Simulation summary

## ordered Hf$_{0.5}$Zr$_{0.5}$O$_2$ [I4$_1$/a, tetragonal]
DFT (PBEsol) results
volume per atom: 10.9 Å³ per atom

## Cu$_2$Ag$_3$Al [P2/m, monoclinic]
DFT-LDA results
volume per atom: 14.3 Å³ per atom

## In4SbAs3 [P-43m]
PET-MAD-S 1.6 (machine-learned potential) results
volume per atom: 30.0 Å³ per atom

## cuprite (Cu$_2$O)
rigid-ion Morse (force field) results
volume per atom: 13.0 Å³ per atom
measured: volume = 12.96 Å³/atom (diffraction)

## HfZrCl6 [P-31m]
DFT-LDA results
volume per atom: 24.1 Å³ per atom

## In2AlBAs4 [Pmm2]
DFT-LDA results
volume per atom: 22.0 Å³ per atom

## orthorhombic LaScO$_3$ [Pnma, orthorhombic]
DFT (PBE) results
volume per atom: 13.6 Å³ per atom
measured: volume = 13.31 Å³/atom (diffraction)

## MgAl$_7$ [R$\bar{3}$m, rhombohedral]
PET-MAD-S 1.6 (machine-learned potential) results
volume per atom: 16.6 Å³ per atom

## ZnTe [F$\bar{4}$3m, cubic]
PET-OMat-S (machine-learned potential) results
volume per atom: 29.5 Å³ per atom
measured: volume = 28.08 Å³/atom (diffraction)

## Ta3Al3C5 [Cm]
MACE-MPA-0 (machine-learned potential) results
volume per atom: 11.5 Å³ per atom

## VGe2Sb [R3m]
PET-MAD-S 1.6 (machine-learned potential) results
volume per atom: 19.8 Å³ per atom

## Hf$_3$SnSi$_2$Ge$_2$O$_{16}$ [Pmm2, orthorhombic]
DFT (PBEsol) results
volume per atom: 10.5 Å³ per atom

## ZrTiMoN$_3$ [Pm, monoclinic]
MACE-MPA-0 (machine-learned potential) results
volume per atom: 10.8 Å³ per atom

## Ga3AlAs2PSb [Pm]
PW91 results
volume per atom: 24.4 Å³ per atom

## rhombohedral LaAlO$_3$ [R$\bar{3}$c, rhombohedral]
DFT (PBEsol) results
volume per atom: 10.8 Å³ per atom
measured: volume = 11.05 Å³/atom (diffraction)

## Co2Ag2Si3Ge [Pm]
DFT (PBEsol) results
volume per atom: 14.1 Å³ per atom

## InTaS2Se2 [Pm]
PBE+D3(BJ) results
volume per atom: 23.4 Å³ per atom

## B1 NaF
DFT (PBEsol) results
volume per atom: 12.4 Å³ per atom
measured: volume = 12.44 Å³/atom (303 K, diffraction)

## NiAs-type SnCu [P63/mmc]
SevenNet-0 (machine-learned potential) results
volume per atom: 19.4 Å³ per atom
measured: volume = 19.33 Å³/atom (diffraction)

## ordered Al$_{0.5}$Ga$_{0.5}$F$_3$ [P4/mmm, tetragonal]
DFT (PBEsol) results
volume per atom: 13.0 Å³ per atom

## cubic GeTe [Fm-3m]
PET-MAD-S 1.6 (machine-learned potential) results
volume per atom: 26.6 Å³ per atom
measured: volume = 27.27 Å³/atom (diffraction)

## Fe$_2$TaVO$_8$ [Amm2, orthorhombic]
PET-OMat-S (machine-learned potential) results
volume per atom: 13.0 Å³ per atom

## CdZn2Te3 [I-4m2]
r2SCAN meta-GGA results
volume per atom: 30.7 Å³ per atom

## Zn4SO3 [Pm-3m]
PET-OMAD-S (machine-learned potential) results
volume per atom: 11.3 Å³ per atom